Calculated properties

GaAlNAs (P2221), -1% biaxial strain in the (010) plane
functional: r2SCAN
remark: doubtful
electron-phonon resistivity at 300 K: 72.0 micro-ohm cm

LaSc2Ga3 (P4/mmm), +1.6% biaxial strain in the (001) plane
functional: PET-OMAD-S (machine-learned potential)
min. optical phonon freq. at Γ (imag. as negative): 77.97 cm^-1

SrO2 (Cmcm), +2% biaxial strain in the (001) plane, other dimensions held
functional: r2SCAN
⟨d_NN⟩: 1.856 Å
shortest center-to-vertex distance in the Sr coordination polyhedron: 2.563 Å
distance from Sr to its farthest first-shell neighbor: 2.580 Å

rock-salt PbSe (Fm-3m), +6.75% shear strain between [110] and [001]
functional: LC-ωPBE
theoretical VBM–CBM gap: 3.70 eV
measured: unstrained PbSe (Fm-3m): band gap = 0.27 eV (approximate)

Ta5NbS4 (Cmmm)
functional: r²SCAN+D3(BJ)
average distance d_avg from Ta to the 8 nearest atoms: 2.717 Å

Hf2AgCu (P4mm)
functional: r2SCAN
E_f: -0.11 eV/atom

rhombohedral LaCuO3, -0.5% biaxial strain in the (10-10) plane
functional: PBEsol
cell volume per atom: 11.2 A^3/atom
measured: unstrained LaCuO3 (R-3c): volume = 11.54 Å³/atom (diffraction)

BeSe (P-3m1)
functional: r²SCAN+D3(BJ)
remark: doubtful: two programs disagree under rev-vdW-DF2
average κ_L at 300 K: 40.25 W m⁻¹ K⁻¹
lattice thermal conductivity perpendicular to the c axis at 300 K: 59.17 W m⁻¹ K⁻¹
direction-averaged lattice contribution to the thermal conductivity at 300 K with every element isotopically pure: 46.94 W m⁻¹ K⁻¹